First-principles data

Experiment gives MgSnO3 (phase not stated) an optical gap of 3.38 eV (film, direct allowed, spray-deposited from 1:1 Mg:Sn solution, annealed at 500 C, Tauc plot). DFT-r2SCAN predicts that ilmenite-type MgSnO3 (P = 2.5 GPa) has a calculated band gap E_g of 3.60 eV. HSE06@PBE gives In7Te10 (R32) (under biaxial strain of -2.4% in the (11-20) plane) a calculated band gap E_g of 1.62 eV. Experiment gives ZrSiO4 (I41/amd) a band gap of 7.1 eV (estimate from synchrotron-excited luminescence spectra). HSE06@PBE gives ZrSiO4 (Cmmm) a calculated band gap E_g of 3.43 eV. HSE06@PBE gives Ge4S2SeTe (Pm) (under biaxial strain of +2% in the (001) plane) a calculated band gap E_g of 1.21 eV. Measurements on CaTiO3 (perovskite) find a band gap of 3.5 eV (approximate value). DFT-r2SCAN gives cubic CaTiO3 a calculated band gap E_g of 2.34 eV. GW (G₀W₀@PBE) predicts that InGaAl2N4 (I-4) has a calculated band gap E_g of 3.28 eV. DFT (LDA) gives Ir2Si (P63/mmc) (P = 20 GPa) a calculated band gap E_g of 0.00 eV. HSE06@PBE gives SrSnHf2O6 (P4/mmm) (at 2 GPa) a calculated band gap E_g of 4.16 eV. TPSS gives ordered MgSe0.25Te0.75 (P-4m2) a calculated band gap E_g of 2.37 eV. Experimentally, Cd0.25Zn0.75O (alloy, P63mc) has a band gap of 2.46 eV (film, near-band-edge luminescence). DFT-PBE gives ordered Cd0.25Zn0.75O (P3m1) a calculated band gap E_g of 0.18 eV. DFT-PBEsol predicts that B2AlP3 (Imm2) has a calculated band gap E_g of 0.27 eV. In the lab, unstrained AuIn2 (Fm-3m) shows a band gap of 0 eV (a metal, no gap). DFT-PBEsol gives AuIn2 (P-3m1) (on the lattice of CuIn2) a calculated band gap E_g of 0.00 eV.